We ran SevenNet-l3i5 (machine-learned potential) on TiNbVN3 [Imm2] (+1.5% uniaxial strain along [100]) and found that its cell volume per atom is 9.8 Å³ per atom.

We ran r2SCAN meta-GGA on CuO [P42/mmc] (+1.6% biaxial strain in the (001) plane) and found that its cell volume per atom is 11.0 Å³ per atom. In the lab, unstrained CuO (C2/c) shows a volume of 10.11 Å³/atom (diffraction).

We ran PET-OMAD-S (machine-learned potential) on TaNbTe5 [Pm] and found that its cell volume per atom is 34.5 Å³ per atom.

When MoNb2N3 [P-3m1] is calculated with PET-OMat-S (machine-learned potential), the cell volume per atom is 10.7 Å³ per atom.

When Ba3PbNb2O9 [P63/mmc] (+1% biaxial strain in the (0001) plane) is calculated with PET-OMAD-S (machine-learned potential), the cell volume per atom is 16.7 Å³ per atom.

We ran MACE-MPA-0 (machine-learned potential) on In4HfGeSi2O14 [Cm] and found that its cell volume per atom is 13.5 Å³ per atom.

When Lu3InN4 [C2/m] (C2/m order with 46% unlike pairs) is calculated with DFT (PBEsol), the cell volume per atom is 13.0 Å³ per atom.

When ReWMo2O12 [I4mm] (uniaxial [001] strain of +2.4%) is calculated with DFT (PBEsol), the cell volume per atom is 13.9 Å³ per atom.